Computed values

| Formula | Symmetry | System | Method | Remark | Result | experiment |
|---|---|---|---|---|---|---|
| magnesium aluminum indium sulfide MgAlInS4 | No. 74 | - | PBE | - | bulk elastic modulus 71 GPa | - |
| STeTi | - | V_Te (q = 0) in a sheet, with +3% equibiaxial in-plane strain applied to a 36-atom cell | PBE | - | density of states within about 0.4 eV of the Fermi energy 0.468 states/eV per atom; total spin moment per cell 0.000 μB; maximum spin magnetic moment on a single atom 0.000 μB | - |
| AlB2-type B2Hf | No. 191 | - | PBEsol | - | volume per atom 9.7 Å3/atom | volume = 9.90 Å³/atom (diffraction) |
| S3SeSn2 | No. 6 | nanosheet, 2 layers thick | rev-vdW-DF2 | - | energy of cleavage 0.34 J m⁻² | - |
| Ni2SeTe | R3m | sheet, 4 layers | PBE+D3(BJ) | - | calculated energy gap 0.00 eV | - |
| palladium gold copper silicide Pd2Au3Cu2Si3 | No. 10 | - | PBE | - | density of states within about 0.4 eV of the Fermi energy 0.333 states/eV per atom | - |
| In2STe | - | nanosheet | HSE06@PBE | - | calculated energy gap 2.52 eV | - |
| AsCd2MgP | No. 156 | V_Cd (q = 0) (next to 3 As, 3 Cd and 1 P), 30-atom supercell | WC | - | calculated largest Eg near the Fermi energy 0.321 eV; calculated energy separation between the highest filled and lowest empty states 0.000 eV | - |
| Cu2STe | P4mm | sheet, 1 layer | PBE+D3(BJ) | doubtful | workfunction 4.98 eV | - |
| (100) α-H2Mg surface | - | film 13.5 angstroms in thickness | PBE+D3 | - | ionization potential 6.11 eV | - |
| (11-20) rhombohedral GeTe surface | - | film 6.3 angstroms in thickness | HSE06@PBE | - | CBM depth below vacuum 4.16 eV | GeTe (R3m): electron affinity = 4.2 eV (2e+20 carriers per cm³, from Al-Al2O3-GeTe junction, tunnelling) |
| (110) intermetallic Li2AgAl surface | No. 216 | film 6.6 angstroms in thickness | PBEsol | - | calculated energy gap 0.00 eV | - |
| AlPb5S2Se2Te2 | No. 8 | near configuration | LAK | doubtful: it includes the strain energy of another functional's geometry | pairwise interaction energy ΔE_int (positive = repulsive) -0.418 eV | - |
| scandium manganese selenide Sc2MnSe4 | No. 141 | Sb_Mn, 1 in every 4 substituted | PBE | - | substitutional energy 1.76 eV | - |
| lanthanum cadmium silicide La2CdSi | No. 38 | (010) face, film 9.1 angstroms in thickness | PBE | - | workfunction 2.88 eV | - |
| (11-20) BaBiCd2Sb surface | No. 156 | film 9.9 angstroms in thickness | revPBE | doubtful: it includes the strain energy of another functional's geometry | surface energy σ 0.34 J m⁻² | - |
| cubic Ag2O | Pn-3m | (111) surface, 8.2 Å film | PBEsol | - | surface energy σ 0.60 J m⁻² | - |
| Ti3O2 | R-3c | (10-11) surface, 8.4 Å film | PBEsol | - | surface energy σ 1.98 J m⁻² | - |
| TaV4Mo | F-43m | neutral Mo vacancy, 24-atom cell | PBEsol | - | density of states within about 0.4 eV of the Fermi energy 1.087 states/eV per atom | - |
| (100) orthorhombic B2Os surface | - | film 4.3 angstroms in thickness | PBE | - | density of states within about 0.2 eV of the Fermi energy 0.428 states/eV per atom | - |
| intermetallic NiZn | - | (110)-oriented slab, ca. 12 Å thick, outermost zinc exchanged for silver | PBE | - | mean distance to the closest neighbouring atom 2.493 Å; z_max − z_min of the atomic positions 10.31 Å; nearest-neighbour distance from a substitution site to the rest of the slab 2.589 Å | - |
| zhangpeishanite (BaClF) | - | (100) face, film 4.4 angstroms in thickness | PBE | - | mean distance to the closest neighbouring atom 2.736 Å; slab thickness d between the centres of the outermost atoms 3.036 Å; shortest nearest-neighbor distance 2.578 Å | - |
| β-Si3N4 | P63/m | neutral N vacancy (site 1 of 2), 28-atom cell | r2SCAN+D4 | doubtful | total spin moment per cell 0.500 μB; maximum spin magnetic moment on a single atom 0.038 μB | - |
| Mg3ZnGe2O8 | P-3m1 | - | mBJ | - | conduction-band effective mass 0.46 mₑ | - |
| (110) CsCl-type ClK surface | - | film 7.9 angstroms in thickness | r2SCAN | - | ionization potential 5.81 eV | ClK (phase not stated): ionisation energy = 8.6 eV (valence band below vacuum level, electron absorption) |
| scandium copper indium oxide ScCu2InO4 | No. 12 | - | PBEsol | - | shortest nearest-neighbor distance 1.817 Å | - |
| yttrium cobalt carbide YCoC2 | No. 38 | (010) face, film 11.3 angstroms in thickness | r2SCAN | doubtful: it includes the strain energy of another functional's geometry | surface energy σ 2.49 J m⁻² | - |
| HfZrN2 | P-6m2 | (11-20) surface, 7.9 Å film | r2SCAN | - | surface energy σ 2.64 J m⁻² | - |
| indium gallium sulfide InGaS3 | No. 161 | - | PET-OMat-S (machine-learned potential) | - | Voigt–Reuss–Hill shear modulus 17.75 GPa; modulus of elasticity (Hill average) 48.94 GPa; frequency of the highest optical mode at Γ in the computed cell 337.4 1/cm; mixing energy relative to In2S3 and Ga2S3 in the R-3c structure 14.46 meV per atom; Poisson's ratio (Voigt–Reuss–Hill average) 0.379; polycrystalline P-wave velocity 4.503 km s⁻¹ | - |
| In4AlGa3O12 | R3 | - | PBE+D3 | - | orientationally averaged effective hole mass (harmonic average) 2.965 mₑ | - |
| (110) bcc Li surface | - | film 12.1 angstroms in thickness | BLYP | - | surface energy σ 0.34 J m⁻² | - |
| intermetallic Cu3Ir | No. 221 | - | PBEsol | - | volume per atom 12.1 Å3/atom | - |